How well do first-principles methods describe Rb2CrCl4 (I4/mmm)?

### Lattice constant a
| source | value | notes |
|---|---|---|
| r²SCAN | 5.036 Å | calculated |
| experiment | 5.142 Å | K2NiF4 type, powder, 293 K, neutron diffraction |

### Lattice constant c
| source | value | notes |
|---|---|---|
| r²SCAN | 15.92 Å | calculated |
| experiment | 15.769 Å | diffraction |

### Curie temperature
| source | value | notes |
|---|---|---|
| r²SCAN | 279 K | calculated |
| experiment | 52.4 K | K2NiF4 type, varies with sample preparation |